## hexagonal WNbSe₄ (space group P6̄m2, no. 187), neutral Nb_W, 24-atom cell
DFT (r2SCAN) results
remark: doubtful
density of states N(E) averaged over approximately EF ± 0.4 eV: 0.501 states/eV per atom

## TiS2 (space group P63/mmc)
DFT (r2SCAN) results
remark: doubtful
density of states N(E) averaged over approximately EF ± 0.2 eV: 0.195 states/eV per atom

## monoclinic Al₂In₂Se₃Te₃ (space group Pm, no. 6), freestanding sheet, 2 layers
PBE+D3(BJ) results
cleavage energy Ecl: 0.33 J m-2

## SnGeSTe (space group R3m), (11-20) surface, 4.1 Å film
DFT (PBE) results
VBM depth below vacuum: 4.78 eV

## 2H-TaS2 (space group P63/mmc), sheet, 3 layers
DFT (LDA) results
work function Φ: 6.19 eV
expt.: TaS2 (P63/mmc): work function = 5.6 eV

## monoclinic PtHfSSe₃ (space group Cm, no. 8), freestanding sheet, 1 layer
PBE+D3(BJ) results
E_f: -0.74 eV atom⁻¹

## orthorhombic WTiSi₄ (space group F222, no. 22), (1 1 0) surface, 4.0 Å film
DFT (PBE) results
work function Φ: 4.22 eV

## CuPt-ordered In2PAs (space group R3m), Ge substituting for In (next to 3 As and 1 P), 1 in 14
DFT (r2SCAN) results
substitutional energy: 1.48 eV

## wurtzite ZnO (space group P63mc), (10-10) surface, 8.4 Å film
DFT (PBE) results
electron affinity: 4.74 eV
expt.: electron affinity = 4.6 eV (single crystal, (10-10) face, sputtered and annealed, extrapolated to time zero after annealing, ARUPS)

## anatase-type ZrO2 (space group I41/amd), (110) surface, 5.7 Å film
DFT (PBEsol) results
VBM depth below vacuum: 6.70 eV

## monoclinic Al₂Ni₃Sb₂ (space group Cm, no. 8)
DFT (PBE) results
density of states N(E) averaged over approximately EF ± 0.2 eV: 0.422 states/eV per atom

## orthorhombic MoSi₂ (space group Fmmm, no. 69), neutral Mo_Si, under +0.75% of biaxial strain in the (110) plane, 27-atom cell
DFT (PBE) results
remark: doubtful
density of states N(E) averaged over approximately EF ± 0.4 eV: 0.351 states/eV per atom

## cubic RuMo₃ (space group Fm3̄m, no. 225)
DFT (PBE) results
remark: doubtful: the cell and its end members may not have kept one structure
alloy formation energy referenced to the Im3̄m phases of molybdenum and ruthenium: 13.75 meV atom⁻¹

## PtSe₂, Bi_Pt in a sheet, 8.33% Bi
DFT (PBEsol) results
work function Φ: 5.00 eV

## trigonal Mg₃STe₂ (space group P3m1, no. 156), (112̄0) surface, 6.5 Å film
SevenNet-l3i5 (machine-learned potential) results
surface energy: 0.31 J m-2

## LiCl (space group Immm), neutral Cl vacancy, under -2% of biaxial strain in the (110) plane, 32-atom cell
DFT (PBEsol) results
M_tot per cell: 1.003 Bohr magnetons
max. atomic spin moment ms: 0.010 Bohr magnetons

## hexagonal PdCo (space group P6̄m2, no. 187), (112̄0) surface, 5.3 Å film
DFT (PBEsol) results
surface energy: 2.11 J m-2

## hexagonal ScRbO₂ (space group P6₃/mmc, no. 194), Pb_Sc, under -4.5% of biaxial strain in the (0001) plane, 1 in 8
DFT (PBE) results
remark: doubtful
M_tot per cell: 0.125 Bohr magnetons
max. atomic spin moment ms: 0.019 Bohr magnetons

## trigonal Zn₂CdO₃ (space group P3m1, no. 156), neutral V_O (next to 4 Zn), 24-atom cell, from the pure elements
DFT (PBE) results
E_form: 3.76 eV

## cubic CoVSi (space group F4̄3m, no. 216), (1 1 0) surface, 7.7 Å film
DFT (r2SCAN) results
work function Φ: 4.43 eV

## orthorhombic B₃P₂N (space group Cmc2₁, no. 36)
PET-OMat-S (machine-learned potential) results
cell volume per atom: 9.6 Å³ per atom

## cubic SnSi₇ (space group P4̄3m, no. 215)
DFT (PBEsol) results
cell volume per atom: 21.7 Å³ per atom

## Ga₄TeSeS₂, freestanding sheet
SCAN results
remark: doubtful
electron affinity: 4.07 eV

## cubic GaAl₃P₄ (space group P4̄3m, no. 215)
GFN1-xTB (tight binding) results
bulk modulus B0: 64 GPa